Computed values

At the r2SCANh level, orthorhombic In$_2$Al$_3$As$_3$P$_2$ (Imm2) shows a computed band gap of 2.08 eV.
At the DFT-PBEsol level, monoclinic WNi$_3$Pd (Cm) shows a bulk modulus of 256 GPa.
At the DFT-PBEsol level, orthorhombic GaAlSb$_2$ (Pmm2) (remark: without LO-TO splitting) shows a highest zone-center phonon of 323 cm-1.
At the v2-sregTM level, PbHgSeTe (P-6m2) (on the lattice of SnHgSeTe) shows a density of states within about 0.2 eV of the Fermi level of 0.182 states/eV per atom.
According to DFT (LDA), orthorhombic La$_2$InGa$_3$Al$_4$ (Amm2) has a density of states within about 0.4 eV of the Fermi level of 0.427 states/eV per atom and an energy of mixing from LaGa2Al2 and LaIn2Al2 in the I4/mmm structure of 7.447 meV/atom.
According to DFT-HSE06, cubic platinum diantimonide (PtSb$_2$) (Fm-3m) (remark: without LO-TO splitting) has a highest zone-center phonon of 132 cm-1. In the lab, PtSb2 (Pa-3) shows a highest zone-centre phonon of 202 cm⁻¹ (single crystal, 295 K, far-infrared reflectivity).
At the DFT-PBEsol level, T′-La$_2$PdO$_4$ (I4/mmm) shows a formation energy of -2.63 eV/atom.
At the PET-OMat-S (machine-learned potential) level, orthorhombic CaMg$_2$CdO$_4$ (Cmmm) ((001) biaxial strain, ε = -1.5%) shows an energy relative to the unstrained cell of 4.419 meV/atom and a mean in-plane stress, positive in tension of -3.939 GPa.